Simulation summary

formula & symmetry & system & method & result & experiment \\
\hline
lithium iron fluoride LiFeF4 & #60 & - & r²SCAN+U & density 3.73 g/cc; formation energy ΔE_cp relative to the most competing phases -4 meV/atom & - \\
NiMn(OH)6 & #1 & - & r²SCAN+U+rVV10 & volume 7.0 Å3/atom & - \\
CaEuNH & #186 & - & BEEF-vdW & formation energy per atom -0.78 eV/atom & - \\
FeI2 & P-3m1 & - & HSE06 & calculated band gap 2.33 eV & - \\
potassium copper tin selenide KCu4SnSe4 & #123 & - & r2SCAN & net magnetization 0.00 μ_B/atom & - \\
Cs2CoO3 & Cmcm & - & r²SCAN+U & density 5.43 g/cc; formation energy ΔE_cp relative to the most competing phases 71 meV/atom & - \\
BeHF & #63 & - & r²SCAN+rVV10 & net magnetization 0.00 μ_B/atom & - \\
lead copper molybdenum oxide Pb2CuMoO6 & #63 & - & the learned potential PET-MAD, at its own relaxed structure and not DFT's & MLIP-relaxed volume 17.04 Å3/atom; formation energy from a machine learning potential at its own optimized geometries -1.471 eV/atom; energy relative to competing phases from a machine-learning potential at its own optimized geometries 111 meV/atom & - \\
cesium strontium chloride Cs3Sr2Cl7 & #139 & - & HSE06 & calculated band gap 6.18 eV & - \\
Hg4O2BrF & #2 & - & r²SCAN+D4 & volume 19.9 Å3/atom & - \\
sodium copper palladium oxide NaCuPd2O4 & #131 & - & r2SCAN & volume 10.9 Å3/atom & - \\
Tl3CdSbO5 & #2 & - & r²SCAN+rVV10 & formation energy per atom -1.20 eV/atom & - \\
Ni-Pd-In compound NiPd4In5 & #123 & - & r2SCAN & density 10.36 g/cc; formation energy ΔE_cp relative to the most competing phases 35 meV/atom; cohesive energy 3.78 eV/atom; density of states at the Fermi level 0.33 per eV per atom & - \\
RhBe3 & P63/mmc & no spin & r2SCAN & rigidity modulus 45 GPa; elastic modulus (E) 123 GPa & - \\
kalistrontite (K2Sr(SO4)2) & - & - & r²SCAN+rVV10 & calculated band gap 6.88 eV & - \\
uranium oxide UO3 & #10 & - & HSE06 & calculated minimum direct energy gap 3.75 eV & UO3 (P21): band gap 2.17 eV (experimental value quoted from Idriss) \\